tetragonal Cu2FeI4 in I-42m was studied in r2SCAN+U, where its ρ_calc equals 5.13 g/cc and its formation energy with respect to competing phases equals 17 meV per atom.
Within r²SCAN, AlOs2O6 in P21/m is found to have a cell volume per atom of 9.9 Å³ per atom.
Within GGA-PBE, orthorhombic B2CaF4O2 in Fdd2 is found to have a ρ_calc of 2.78 g/cc and a cohesive energy of 5.85 eV/atom.
orthorhombic In2STe in Pmmn was studied in r2SCAN+rVV10, where its bulk elastic modulus equals 24 GPa.
Within GGA-PBE, Lu4(CN2)3Cl6 in P1 is found to have a theoretical minimum vertical gap between the valence and conduction bands of 4.56 eV.
tetragonal CuNbOs2Ti4 in P4/mmm was studied in r²SCAN, where its cell volume per atom equals 15.1 Å³ per atom.
LaMnFeGe2 in Cmme was studied in r²SCAN, where its maximum magnetic moment on an individual atom equals 3.75 μB, its net magnetization equals 0.00 T, its absolute spin polarisation at the Fermi level equals 0.0 % and its energy change from FM to the most stable non-FM ordering equals -48 meV per magnetic atom.
Within r²SCAN, LiNiPO4 in Cmcm is found to have a theoretical electronic band gap of 2.78 eV. Experimentally, LiNiPO4 (Pnma) has an optical gap of 5.1 eV (powder, main absorption edge in diffuse reflectance).